Computed values

1. GaAlInN3 in P3m1: PBEsol lowest zone-center optical phonon frequency (negative if imaginary) 122.1 cm⁻¹, average high-frequency dielectric constant 7.702, orientationally averaged refractive index in the long-wavelength limit 2.775, extraordinary minus ordinary refractive index 0.072
2. L12 TiCo3 in Pm-3m, -3% biaxial strain in the (110) plane, other dimensions held: PBEsol (remark: doubtful) strain energy 18.90 meV/atom
3. BaLuMn2O5 in No. 129: PBE+U formation energy -2.83 eV per atom
4. TiLi in No. 129: r²SCAN (remark: doubtful) average Fermi velocity 2.748 10⁵ m/s
5. TaCu in No. 166: WC electronic DOS in a window of about ±0.2 eV centered on the Fermi energy 0.780 states/eV per atom
6. Co3Ni3GeSi2 in No. 6: LDA theoretical energy gap 0.00 eV
7. MnSe (manganese(II) selenide) in No. 194: LDA (VWN) maximum spin magnetic moment on a single atom 3.672 μB
8. ordered Hf0.5Zr0.5O2 in No. 115: r²SCAN (remark: doubtful: it includes the strain energy of another functional's geometry) formation energy -3.82 eV per atom
9. GaAl2N3 in No. 186: HSE06@PBE theoretical smallest direct gap 4.566 eV; vs lab value: GaAl2N3 (alloy, P63mc): band gap 4.87 eV (film, optical transmittance and reflectance)
10. In3Ga2P4As in No. 160, at a pressure of 2 GPa: PBEsol ΔV/V -2.677 %
11. Sr3Ru2S7 in No. 12, at a pressure of 1 GPa: r²SCAN+rVV10 (remark: doubtful) electronic DOS in a window of about ±0.4 eV centered on the Fermi energy 0.492 states/eV per atom
12. PdCdP4 in No. 7: PET-MAD-S 1.6 (machine-learned potential) formation energy -0.20 eV per atom
13. wurtzite GaP in P63mc, +1.5% biaxial strain in the (0001) plane, other dimensions held: PBE (remark: without LO-TO splitting) maximum zone-center phonon frequency (no LO-TO splitting) 346 cm⁻¹; vs lab value: unstrained GaP (zinc blende, F-43m): highest zone-centre phonon 367 cm⁻¹ (Raman spectroscopy)
14. MgZn4S3Se2 in No. 160: PET-MAD-S 1.6+D3(BJ) (machine-learned potential) cell volume per atom 21.1 Å3/atom
15. Hf2ZrNbO8 in No. 25, (010) plane strained biaxially by +2.4%: PBEsol+SOC (remark: doubtful) electronic DOS in a window of about ±0.4 eV centered on the Fermi energy 0.254 states/eV per atom
16. Hf3Se5Te, 2D sheet, biaxial in-plane strain ε = -1.2%: PBE nearest-neighbor distance averaged over all atoms 2.690 angstrom, height difference Δz between the highest and lowest atoms 3.502 angstrom, min. Hf–1NN distance 2.656 angstrom, maximum first-shell bond length around hafnium 2.904 angstrom